{"compound": "AsIn2AlO6", "space_group": "R3", "method": "r2SCAN-L", "calculated band-gap energy [eV]": 2.29}
{"compound": "Nb2MoReSe8", "space_group": "P3m1", "system": "-2% biaxial strain in the (0001) plane", "method": "rVV10", "calculated band-gap energy [eV]": 0.00}
{"compound": "In4Bi2SeS", "space_group": "I-4m2", "method": "hybrid DFT (HSE06)", "calculated band-gap energy [eV]": 0.00}
{"compound": "Sr2RuCuZn6", "space_group": "C2/m", "method": "DFT (PBEsol)", "calculated band-gap energy [eV]": 0.00}
{"compound": "Cd4IrAuIn2", "space_group": "P-6m2", "method": "DFT (r2SCAN)", "calculated band-gap energy [eV]": 0.00}
{"compound": "UCu2Si2", "space_group": "P4/nmm", "method": "PBEsol+SOC", "calculated band-gap energy [eV]": 0.00, "expt.": "UCu2Si2 (I4/mmm): band gap = 0 eV (a metal, no gap)"}
{"compound": "CS2", "space_group": "R-3c", "method": "HSE06+D3(BJ)", "calculated band-gap energy [eV]": 3.80}
{"compound": "Pd2Pt2Ni3", "space_group": "Cmmm", "system": "on the lattice of Co2Pt2Ni3", "method": "DFT (PBEsol)", "calculated band-gap energy [eV]": 0.00}
{"compound": "CsRbPdH4", "space_group": "I-4m2", "method": "B1WC", "calculated band-gap energy [eV]": 3.78}
{"compound": "CdHgZn2Te4", "space_group": "Cm", "system": "+0.5% biaxial strain in the (001) plane", "method": "HSE06@PBE", "calculated band-gap energy [eV]": 1.05}
{"compound": "MoNi2", "space_group": "P6/mmm", "method": "DFT (LDA)", "calculated band-gap energy [eV]": 0.00}
{"compound": "Cr2OTeI2", "space_group": "Pmmn", "system": "at 1 GPa", "method": "HSE12", "calculated band-gap energy [eV]": 0.00}